DFT results

Task: estimate the vdW-DF2 result for Ga2SSeTe (space group Cm).
Answer: cell volume per atom 30 A^3/atom

Task: estimate the MACE-MPA-0 (machine-learned potential) result for Pb2Hg3SSe4 (space group R3m).
Answer: softest optical mode frequency at q = 0 (negative if unstable) 10.33 cm⁻¹

Q: What does DFT-PBEsol give for Lu2Mn2O3Se2 (space group I4/mmm) (remark: not the ground state)?
A: The ρ is 8.231 g/cm3, the average distance from each atom to its closest neighbor is 2.208 Å, the unit cell dimension a is 3.824 Å, the c-axis lattice parameter is 18.37 Å and the ⟨dNN⟩ (Mn site, 2-fold coordination) is 1.912 Å.

Q: What does DFT-r2SCAN give for CdMg5S5Se (space group P3m1)?
A: The elastic tensor component C33 is 88.84 GPa, the elastic tensor component C44 is 17.92 GPa, the ν_VRH is 0.350, the polycrystalline P-wave velocity is 5.532 km s⁻¹, the aggregate shear-wave velocity VS is 2.656 km s⁻¹ and the ΘD (elastic) is 309.8 K.

Q: What does DFT-PBEsol give for HfZr3Ni2Ge2Si2 (space group Cm) (-3% biaxial strain in the (010) plane)?
A: The computed bandgap energy is 0.0 eV.

Task: estimate the DFT-PBEsol result for HfZr2PdNi3Sb4 (space group Pm).
Answer: E_f -0.6 eV atom⁻¹

Q: What does DFT-r2SCAN give for Pt2Ni3Pb4 (space group P3m1) (-2.25% biaxial strain in the (0001) plane)?
A: The D(E) averaged from about 0.2 eV below to about 0.2 eV above EF is 0.502 states/eV per atom, the E_strain is 13.00 meV/atom and the half-trace of the in-plane stress tensor (compression negative) is -4.961 GPa.

Task: estimate the HSE06+D3(BJ) result for C6H9AlF3NO (space group P21/c) (remark: doubtful).
Answer: hole conductivity effective mass (directional harmonic mean) 4.395 m_e

Task: estimate the HSE06+D3(BJ) result for HfVSnS6 (space group P3m1) (spins alternating (10-10) planes).
Answer: maximum local spin moment 1.074 μB

Q: What does DFT-PBEsol give for W2MoCo3 (space group Pmm2) (at 1.5 GPa)?
A: The cell volume per atom is 13 A^3/atom.

Task: estimate the DFT-r2SCAN result for Ga7N2P2Sb3 (space group R3m).
Answer: ρ 5.308 g/cm3, average distance from each atom to its closest neighbor 2.272 Å, unit cell dimension a 3.892 Å, c-axis lattice parameter 67.50 Å and average distance from the Ga site to the atoms in its nearest-neighbour shell 2.407 Å

Q: What does Stillinger-Weber (force field) give for Cd4HgSe2Te3 (space group R3m) (remark: without LO-TO splitting)?
A: The highest-frequency Γ mode without LO–TO splitting is 239 cm⁻¹.

Q: What does PBEsol+DMFT give for Ag3Mn3VSe8 (space group R-3m)?
A: The maximum long-time d-shell magnetic moment in the paramagnetic phase is 3.790 μB and the max. instantaneous d moment is 3.932 μB.

Q: What does DFT-PBEsol give for CsK2RhO2 (space group I4/mmm) (+3% biaxial strain in the (001) plane, other dimensions held)?
A: The net magnetization is 0.3 μB/atom.

Task: estimate the r²SCAN+SOC result for K3Ag3SbAs (space group R3m) (at 3 GPa).
Answer: computed bandgap energy 1.1 eV

Q: What does OFR2 give for TaNb3As4Se4 (space group C2) (at 10 GPa)?
A: The computed bandgap energy is 0.0 eV.

Task: estimate the DFT-PBEsol result for ordered Mo1.5W1.5Si (space group R32) (-1% biaxial strain in the (0001) plane).
Answer: E_strain 4.278 meV/atom and half-trace of the in-plane stress tensor (compression negative) -4.808 GPa

Q: What does DFT-r2SCAN give for Sr3V2O8 (space group C2) (-1.6% biaxial strain in the (001) plane) (remark: doubtful)?
A: The hole conductivity effective mass (directional harmonic mean) is 1.915 m_e.

Task: estimate the DFT (LDA) result for Ca3Al3Sn2NbO14 (space group P321) (remark: doubtful: it includes the strain energy of another functional's geometry).
Answer: E_f -2.9 eV atom⁻¹

Q: What does MACE-MPA-0 (machine-learned potential) give for Cu5Al4 (space group I4/mmm) (-1% uniaxial strain along [100])?
A: The cell volume per atom is 13 A^3/atom.

Q: What does DFT-HSE06 give for In4Hf2GeO12 (space group P1)?
A: The computed smallest direct gap is 3.980 eV.

Q: What does r²SCAN+D3(BJ) give for ZnBi2 (space group P6/mmm)?
A: The cell volume per atom is 28 A^3/atom.

Task: estimate the DFT-PBEsol result for Ga4TiO8 (space group C2/m).
Answer: cell volume per atom 11 A^3/atom

Q: What does PET-MAD-S 1.6 (machine-learned potential) give for NbSn3S5Se3 (space group Cm) (at 2 GPa)?
A: The cell volume per atom is 24 A^3/atom.

Task: estimate the DFT-HSE06 result for Pb2GeHgTe4 (space group Cmmm) (remark: doubtful: it includes the strain energy of another functional's geometry).
Answer: E_f -0.2 eV atom⁻¹

Task: estimate the DFT (LDA) result for Pd2NiSn (space group P4/mmm).
Answer: E_f -0.4 eV atom⁻¹

Task: estimate the DFT-r2SCAN result for NbAu2 (space group P6/mmm).
Answer: unit cell dimension a 4.661 Å, c-axis lattice parameter 2.748 Å, ρ 15.64 g/cm3, average distance from each atom to its closest neighbor 2.710 Å, minimum distance from Nb to its nearest neighbors 2.748 Å and longest center-to-vertex distance in the Nb coordination polyhedron 3.022 Å
Measurements on it find a = 4.61, c = 2.72 Å (diffraction).

Q: What does MACE-MPA-0 (machine-learned potential) give for CeZnPO (space group R-3m) (-0.75% biaxial strain in the (10-10) plane)?
A: The cell volume per atom is 18 A^3/atom.

Task: estimate the HSE06+D3(BJ) result for Hf4TiSSe9 (space group P3m1).
Answer: E_f -1.5 eV atom⁻¹

Task: estimate the revTPSS result for BaCaSn2O6 (space group P4/mmm).
Answer: computed smallest direct gap 2.236 eV

Q: What does DFT-HSE06 give for WOBr2I2 (space group P1)?
A: The electron effective mass m* is 0.53 m_e.

Task: estimate the DFT-PBEsol result for Ti4Mo3 (space group Cm) (at 5 GPa).
Answer: D(E) averaged from about 0.2 eV below to about 0.2 eV above EF 1.157 states/eV per atom